PtSnS [Pca21]
functional: PBE
E_f: -0.57 eV/atom

KAu2H7 [C2]
functional: r2SCAN
E_f: 0.06 eV/atom

Ba2RhH5 [I4mm]
functional: r2SCAN
E_f: -0.64 eV/atom

Au2SbS2 [C2/m]
functional: r2SCAN+rVV10
E_f: -0.14 eV/atom

Y2PtSn [I41md], spin polarisation off
functional: r2SCAN
E_f: -1.06 eV/atom

LiMnO2 (lithium manganese dioxide) [Cm]
functional: r2SCAN
E_f: -2.18 eV/atom
measured: LiMnO2 (Pmmn): formation enthalpy -839.4 kJ/mol (powder, 300 K)

Th2FeP2 [P63/mmc]
functional: r2SCAN+rVV10
E_f: -1.22 eV/atom

RbAl(SeO4)2 [C2/m]
functional: r2SCAN
E_f: -1.42 eV/atom

Au2As2O7 [Imm2]
functional: r2SCAN
E_f: -0.70 eV/atom

NbIn7S2 [P-6m2]
functional: r2SCAN
E_f: -0.41 eV/atom

DyOCl (dysprosium oxide chloride) [R-3m]
functional: r2SCAN+rVV10
E_f: -3.54 eV/atom
measured: DyOCl (P4/nmm): formation enthalpy -978 kJ/mol (298 K)

beta-caesium chromium triiodide
functional: PBE
E_f: -0.82 eV/atom

Fe2Cr2O9 [R-3]
functional: r2SCAN+U
E_f: -1.55 eV/atom

Ag3NbO4 [P2/c]
functional: r2SCAN
E_f: -1.31 eV/atom

La4Mg2RuSi3 [Immm], no spin
functional: r2SCAN
E_f: -0.54 eV/atom

OsOBr [Pmmn]
functional: r2SCAN+D3
E_f: -0.15 eV/atom

BaEuCd2 [Fm-3m]
functional: PBE
E_f: -0.33 eV/atom

SmTl3 [Pm-3m]
functional: r2SCAN
E_f: -0.37 eV/atom
measured: formation enthalpy -37.91 kcal/mol (AuCu3 type, 298 K, DTA)

NiZr2S4 [Cm]
functional: r2SCAN+rVV10
E_f: -1.58 eV/atom

CdI [P-3m1]
functional: r2SCAN+rVV10
E_f: -0.48 eV/atom

Ba5Cr5O14 [P-3m1]
functional: r2SCAN+U
E_f: -2.68 eV/atom

MoOCl3 (molybdenum trichloride oxide) [P42/mnm]
functional: r2SCAN+rVV10
E_f: -1.40 eV/atom
measured: MoOCl3 (phase not stated): formation enthalpy -623.08 kJ/mol

Ba3SeF4 [R-3m]
functional: r2SCANh
E_f: -3.75 eV/atom

SrI2 (strontium diiodide) [Fm-3m]
functional: r2SCAN
E_f: -1.90 eV/atom
measured: SrI2 (SrI2 type): formation enthalpy -561 kJ/mol, or -1.94 eV/atom

U3Pd3Ga8 [C2/m]
functional: r2SCAN
E_f: -0.51 eV/atom

NaNb2Se4 [P3m1]
functional: r2SCAN+rVV10
E_f: -1.09 eV/atom

Ba2InBSe5 [Pmc21]
functional: r2SCAN
E_f: -1.35 eV/atom

CsNiWCl6 [P312]
functional: r2SCAN+U+rVV10
E_f: -1.34 eV/atom

CrAl2H6 [Fm-3m]
functional: r2SCAN
E_f: 0.01 eV/atom

NaPO3 (sodium metaphosphate) [P212121]
functional: HSE06
E_f: -2.29 eV/atom
measured: (NaPO3)3 (Pnma): formation enthalpy -873 kcal/mol (298 K)

Cs2MnCl4 (dicesium manganese tetrachloride) [I4/mmm]
functional: r2SCAN+U+rVV10
E_f: -2.07 eV/atom
measured: Cs2MnCl4 (phase not stated): formation enthalpy -333.8 kcal/mol (298 K, solution calorimetry)

SmMn6Ge6 [P6/mmm]
functional: r2SCAN
E_f: -0.27 eV/atom